First-principles data

Within LDA, scheelite-type ScVO4 is found to have a cell volume per atom of 9.9 Å³ per atom. As measured, ScVO4 (I41/amd) has a volume of 11.79 Å³/atom (296 K, diffraction). RbKNa2SeS (space group Imm2, orthorhombic) was studied in MACE-MPA-0 (machine-learned potential), where its cell volume per atom equals 29.2 Å³ per atom. Fe2Pd4CuPt (space group Cmmm, orthorhombic) was studied in AM05, where its total magnetic moment per atom equals 0.96 μB/atom. InGa2AlAs4 (space group I-4, tetragonal) was studied in PBEsol (remark: without LO-TO splitting), where its maximum zone-center phonon frequency (no LO-TO splitting) equals 339 cm^-1. WAs2 (space group P63/mmc, hexagonal) was studied in PBEsol, where its bulk modulus B equals 118 GPa. CuCN (space group P6mm, hexagonal) was studied in r2SCAN+D3(BJ), where its crystallographic density D_x equals 3.368 g/cm³, its average distance from each atom to its closest neighbor equals 1.376 Å, its lattice parameter a equals 3.267 Å, its length of lattice vector c equals 4.778 Å and its average Cu-site bond length (2 nearest neighbors) equals 1.808 Å. In experiments on CuCN (monoclinic), the density is 2.92 g/cm³. Within PBEsol, PbAl2Si2O8 (space group P-3, trigonal) is found to have a static k value of 11.1. MgZrCuAg (space group F-43m, cubic) (with the lattice vectors of MgZrAuAg) was studied in r2SCAN, where its DOS near E_F (about ±0.2 eV) equals 0.495 states/eV per atom, its average v_F equals 4.828 10⁵ m/s, its orientationally averaged unscreened plasma frequency equals 4.127 eV and its ρ × λ (directional average) equals 15.83 10⁻¹⁶ Ω m². Within r2SCAN+D3(BJ), Ga5N4 (space group R-3m, rhombohedral) is found to have a DOS near E_F (about ±0.2 eV) of 0.047 states/eV per atom. Within HSE06+D3(BJ), Zr2PSeS (space group P2/m) is found to have a cell volume per atom of 20.3 Å³ per atom. Within DD-RSH-CAM, LaZnPO (space group R-3m, rhombohedral) is found to have a calculated lowest direct band-gap energy E_dir of 2.254 eV. Measurements on LaZnPO (P4/nmm) find a band gap of 1.5 eV (approximate). Sc2Ru2Al (space group Immm, orthorhombic) (+1.6% equibiaxial strain in (001)) was studied in r2SCAN, where its lowest optical-branch frequency at the BZ center (negative for an imaginary mode) equals 107.7 cm^-1. Zn2Si2P2SbAs (space group P1) was studied in PBEsol, where its hole conductivity effective mass (directional harmonic mean) equals 0.182 mₑ, its Voigt–Reuss–Hill shear modulus equals 45.20 GPa, its Young's modulus (Voigt–Reuss–Hill average) equals 113.4 GPa, its highest Γ-point phonon frequency of the simulation cell equals 463.4 cm^-1, its alloy formation enthalpy from the Cc parent compounds ZnSiPAs and ZnSiPSb equals 12.11 meV atom⁻¹ and its Poisson's ratio from the Hill-averaged bulk and shear moduli equals 0.254. Within r2SCAN, ScCuNiSn (space group F-43m, cubic) is found to have a resistivity ρ at 300 K of 26.6 μΩ·cm. Within AM05, CrAs2 (space group C2/m, monoclinic) is found to have a cell volume per atom of 14.7 Å³ per atom. Al4P3Sb (space group Amm2, orthorhombic) ([100] axis strained uniaxially by -2.4%) was studied in PBEsol, where its elastic strain energy equals 4.489 meV atom⁻¹ and its tension-positive uniaxial stress equals -2.494 GPa. Ga5AlP2As4 (space group R3, rhombohedral) ([1-100] axis strained uniaxially by +3.6%) was studied in GFN1-xTB (tight binding), where its cell volume per atom equals 23.5 Å³ per atom. InSiP (space group R3m, rhombohedral) was studied in EV93, where its electron effective mass equals 0.20 mₑ. Within r2SCAN, KLu2FeO6 (space group R-3, rhombohedral) is found to have an enthalpy of formation of -2.52 eV/atom. Within r2SCAN, Mg5SeTe4 (space group I-4m2, tetragonal) (-1% equibiaxial strain in (001)) is found to have a cell volume per atom of 31.9 Å³ per atom. Within HISS, Ag2CoAl3 (space group P4/mmm, tetragonal) (with the lattice vectors of Ir2CoAl3) is found to have a lowest optical-branch frequency at the BZ center (negative for an imaginary mode) of 102.3 cm^-1. Within r2SCAN0, InGa2Al2N5 (space group Cm, monoclinic) is found to have a calculated lowest direct band-gap energy E_dir of 3.840 eV. Within PBEsol, half-Heusler TaRhSn (+4.5% equibiaxial strain in (001)) is found to have a calculated E_gap of 0.72 eV. SrInF6 (space group Fm-3m) was studied in PET-MAD-S 1.6 (machine-learned potential), where its bulk modulus B equals 45 GPa. Within MACE-MPA-0 (machine-learned potential), Zr4C3N (space group Cmmm, orthorhombic) is found to have a cell volume per atom of 12.9 Å³ per atom. Within r2SCAN+rVV10, Cd5ZnSSe5 (space group R3, rhombohedral) (+1% equibiaxial strain in (0001)) is found to have a cell volume per atom of 27.0 Å³ per atom. Ti2IrAl3 (space group R-3m, rhombohedral) was studied in PBEsol+SOC, where its DOS near E_F (about ±0.2 eV) equals 0.794 states/eV per atom. Within PBEsol on HSE06 bands with spin–orbit coupling, GaAlN2 (space group R-3m, rhombohedral) is found to have a 300 K ab-plane hole mobility μ_h of 40.30 cm² V⁻¹ s⁻¹, a hole drift mobility μ_p (∥ c, T = 300 K) of 21.70 cm² V⁻¹ s⁻¹, a hole mobility parallel to the applied stress at 300 K of 21.70 cm² V⁻¹ s⁻¹ and an average hole mobility perpendicular to the stress at 300 K of 40.30 cm² V⁻¹ s⁻¹. Measurements on Al0.5Ga0.5N (alloy, wurtzite, P63mc) find a hole mobility of 2.7 cm²/(V s) (film, 2.2e+17 carriers per cm³, p-type, Mg-doped, on AlN/sapphire template). Al3NPAs (space group P3m1, trigonal) (+0.5% equibiaxial strain in (11-20)) was studied in r2SCAN, where its elastic strain energy equals 0.400 meV atom⁻¹ and its mean in-plane stress (negative in compression) equals 0.859 GPa. VNiIrPt (space group Pmmm, orthorhombic) was studied in PBEsol, where its lowest optical-branch frequency at the BZ center (negative for an imaginary mode) equals 70.53 cm^-1. Within PBEsol, wurtzite GaP is found to have a bulk modulus B of 84 GPa. As measured, GaP (F-43m) has a bulk modulus of 91.43 GPa. Ti2N2O (space group I4/mmm, tetragonal) (with the lattice vectors of Zr2N2O) was studied in WC, where its calculated lowest direct band-gap energy E_dir equals 1.035 eV.